Simulation summary

trigonal Al3 Cu3 Ir2 (P3m1)
functional: r²SCAN
heat of formation: -0.41 eV/atom

monoclinic Cu4 Ge2 Hg1 S2 Se6 Zn1 (Cm), +1.5% equibiaxial strain in (001)
functional: r²SCAN
average volume per atom: 22.0 Å³ per atom

hexagonal Al2 Ir1 Mg4 Pt1 (P-6m2)
functional: r²SCAN
average volume per atom: 17.5 Å³ per atom

tetragonal Rh1 Ta1 (P4/nmm)
functional: PET-OMat-S (machine-learned potential)
bulk modulus K: 206 GPa

orthorhombic C6H3I3 (P212121)
functional: r2SCAN+D3(BJ)
average volume per atom: 18.7 Å³ per atom
experimental value: volume 18.62 Å³/atom (161 K, diffraction)

hexagonal Ru1 Si3 Zr2 (P63/mmc)
functional: r²SCAN
average volume per atom: 15.2 Å³ per atom

cubic Ba1 Ge1 Si1 (P213)
functional: GGA-PBEsol
average volume per atom: 26.1 Å³ per atom

tetragonal Ge2 Ni1 Pd2 Zr1 (P-4m2)
functional: GGA-PBEsol
average volume per atom: 16.0 Å³ per atom

hexagonal Ir1 Se1 Te1 Y6 (P-62c)
functional: GGA-PBEsol
average volume per atom: 24.8 Å³ per atom

trigonal Co1 Fe2 (P-3m1), -1.2% equibiaxial strain in (0001)
functional: GGA-PBEsol
a-axis length: 3.907 Å
c: 2.455 Å
crystal density: 8.731 g/cc
avg. NN distance rNN: 2.397 Å
minimum first-shell coordination distance d_min of Co: 2.397 Å
distance from cobalt to the furthest atom in its first coordination sphere: 2.455 Å

trigonal Cr1 Cs2 F6 Li1 (P-3m1)
functional: SevenNet-l3i5 (machine-learned potential)
stiffness matrix element C44: 1.88 GPa
νH: 0.353
longitudinal wave speed cL in a polycrystal: 2.747 km/s
shear sound speed (polycrystalline): 1.311 km/s
Debye temperature derived from elastic moduli: 167.0 K

tetragonal Au4 Mg3 Nb1 (P4/mmm)
functional: r²SCAN
crystal density: 11.38 g/cc
avg. NN distance rNN: 2.831 Å
a-axis length: 3.109 Å
c: 14.40 Å
mean bond length between the Nb site and its 14 nearest neighbours: 3.063 Å